Calculated properties

GaAlIn2Te4 (Cm, No. 8) / PET-MAD-S 1.6 (machine-learned potential) / highest zone-centre vibration of the computed cell: 336.0 cm⁻¹
Ag2SiSe3 (P2_1/c, No. 14) / HSEsol+SOC / computed band gap: 1.60 eV
α-stannous sulfide, (100) plane strained biaxially by -1% / PET-OMAD-S (machine-learned potential) (remark: doubtful: it relaxed to a cell whose proportions differ from the given one's by over 8%) / volume: 23.0 Å³/atom; vs measured: unstrained SnS (Pnma): volume = 24.54 Å³/atom (diffraction)
Al2Ga3As4Sb (Imm2, No. 44) / r²SCAN / lowest optical phonon at the zone centre (negative if imaginary): 56.69 cm⁻¹
Hg3K6O (C2/m, No. 12), 3 GPa / PBEsol (remark: without LO-TO splitting) / top optical phonon: 314 cm-1
Zr2AlN (R-3m) / r²SCAN / energy of formation: -1.16 eV/atom
Fe7MnN2 (I4/mmm, No. 139) / PET-OMat-S (machine-learned potential) (remark: not the ground state) / lowest optical phonon at the zone centre (negative if imaginary): 80.18 cm⁻¹
GeSiC (P3m1, No. 156), 6 GPa / r²SCAN / lattice constant a: 3.294 Å / lattice constant c: 8.587 Å / density: 4.640 g/cm³ / mean distance to the nearest neighbour: 1.943 Å / shortest distance from Ge to its first shell of neighbours: 1.954 Å / longest distance from Ge to its first shell of neighbours: 2.011 Å
SnAu2Sb (R-3m, No. 166) / HSE06 / energy of formation: -0.01 eV/atom
CdGaSbTe (R3m) / PBEsol / lowest optical phonon at the zone centre (negative if imaginary): 33.66 cm⁻¹
HgZn2Te3 (I2_12_12_1, No. 24) / rVV10 / density of states within about 0.4 eV of the Fermi level: 0.066 states/eV per atom
Y2ZnGeO6 (R3) / optB86b-vdW (remark: doubtful) / hole mass (harmonic mean over directions): 1.921 m_e